Computed values

At the r2SCAN level, antifluorite Mg₂Ge (space group Fm-3m) shows a relative energy of the rutile form of 210 meV per atom.
At the r2SCAN level, Ba₃CaGeN₄ (space group P-62c) shows an energy of formation of -0.5 eV/atom.
At the r²SCAN+rVV10 level, sulvanite Cu3NbTe4 (space group P-43m) shows a volume of 26 Å³/atom.
At the r2SCAN level, the (01-12) surface of Hf3Ta3Bi2 (space group R32) shows a surface energy of 1.4 J/m2.
At the PBEsol level, Co₂PdS₄ (space group R3m) shows a bulk modulus of 141 GPa.
At the PBEsol+DMFT at 600 K with a fixed double counting level, ordered Hf₀.₇₅Ti₀.₂₅C (space group Pm-3m) shows a magnetic ions' share of the states at the poorer edge of the gap by DMFT, taken as 0 if there is no gap or a wide band sets it of 0.00 %.
At the r2SCAN level, NaCa₃Mn₄Te₈ (space group R-3m) shows a density of 5.08 g/cm³, an energy above competing phases of 83 meV/atom, a cohesive energy of 3.46 eV/atom and a states at Fermi level of 0.23 per eV per atom.
At the r2SCAN level, Ba₂CrRuO₆ (space group P6₃mc) shows a largest atomic moment of 2.11 μB, a magnetisation of 0.00 T and a lead of parallel spins over the best other order of -339 meV per magnetic atom.
According to r²SCAN+U+rVV10, TiW₂O₇ (space group P-1) has a calculated least direct gap of 1.01 eV.
According to r2SCAN, Sc₄MgFe₂Ni (space group I4/mmm) has a shear modulus of 49 GPa and a Young's modulus of 121 GPa.
According to r²SCAN+rVV10, CuSc₂Te₂F₄ (space group Pmm2) has a volume of 20 Å³/atom.
At the r²SCAN+U level, theta-Al₂O₃ shows an energy of formation of -3.4 eV/atom. Experimentally, Al2O3 (α, R-3c) has a formation enthalpy of -1675.7 kJ/mol.
According to AFQMC on cohesion (against r²SCAN), MgCN₂ (space group R-3m) has a correction by AFQMC to the cohesive energy of -0.08 eV per atom.
According to r2SCAN, ZnCr₂TiN₂ (space group P6₃/mmc) has an energy of formation of -0.9 eV/atom.
According to r2SCAN, NbCoB (space group Pmmn) has a net moment of 0.0 μB/atom.
At the r²SCAN+rVV10 level, ScNiAg3Bi3 (space group P3m1) shows an energy of formation of -0.2 eV/atom.
At the r2SCAN level, K₂LiTa₃O₉ (space group Cmmm) shows a calculated band gap of 2.7 eV.
At the r2SCAN level, BaLa₅Ir₃ (space group Pnma) shows a volume of 35 Å³/atom.
According to r2SCAN, the (011) surface of lautite (CuAsS) (space group Pnma) has a work function of 5.1 eV.
At the r2SCAN level, YTiN₂ (space group P4/nmm) shows an energy of formation of -1.6 eV/atom.
At the r2SCAN level, MnInAl₂ (space group I4/mmm) shows a largest atomic moment of 3.64 μB, a magnetisation of 0.00 T, a size of the spin polarisation at Fermi level of 0.00 % and a lead of parallel spins over the best other order of -72 meV per magnetic atom.
According to r2SCAN, SrNb (space group P-3m1) (remark: the magnetic order is undecided) has a largest atomic moment of 0.23 μB, a magnetisation of 0.00 T, a size of the spin polarisation at Fermi level of 0.00 % and a lead of parallel spins over the best other order of -2 meV per magnetic atom.
At the r2SCAN level, Zr₂NbAl (space group P4₂/mmc) shows an energy of formation of -0.2 eV/atom.
At the r2SCAN level, ordered Sc₀.₂₅Al₀.₇₅N (space group Cm) shows a volume of 11 Å³/atom.
According to r²SCAN+rVV10, Na₂MgSc₂Te₅ (space group P3m1) (temperature: 300) has a lattice thermal conductivity along c at 300 K by the Boltzmann equation in r2SCAN of 0.65 W/(m K).
According to r2SCAN, ScTa₆Ge (space group Cmcm) has an energy of formation of -0.2 eV/atom.
According to PBEsol+DMFT at 600 K with a fixed double counting, NiPtSi₂ (space group P2₁/m) has a magnetic ions' share of the states at the poorer edge of the gap by DMFT, taken as 0 if there is no gap or a wide band sets it of 0.00 %.
According to r²SCAN+rVV10, PtSb₂S₄ (space group P4/ncc) has an energy of formation of -0.4 eV/atom.
At the r²SCAN+U+rVV10 level, CuSiF₆·4H₂O (space group P2₁/c) shows a volume of 8 Å³/atom. Experimentally, it has a volume of 8.87 Å³/atom (296 K, diffraction).
At the r2SCAN level, Sr2Ca3O5 (space group P4/nmm) shows a density of 4.10 g/cm³, an energy above competing phases of 30 meV/atom and a cohesive energy of 5.50 eV/atom.
At the r2SCAN level, Cs₄HgCdAsP (space group R3m) shows an energy of formation of -0.4 eV/atom.
At the r2SCAN level, K15BiO4(PO4)4 (space group I-4) shows a density of 2.95 g/cm³ and a cohesive energy of 4.30 eV/atom.